{"formula": "ordered In₀.₅Al₀.₅P", "sg": "P4̄m2", "case": "-1% biaxial strain in the (001) plane", "xc": "PBEsol", "remark": "without LO-TO splitting", "top optical phonon [cm⁻¹]": 418}
{"formula": "TaN", "sg": "P6₃/mmc", "case": "-0.5% biaxial strain in the (11-20) plane", "xc": "SevenNet-l3i5 (machine-learned potential)", "volume [Å³ per atom]": 11, "experiment": "unstrained TaN (P63/mmc): volume = 9.89 Å³/atom (diffraction)"}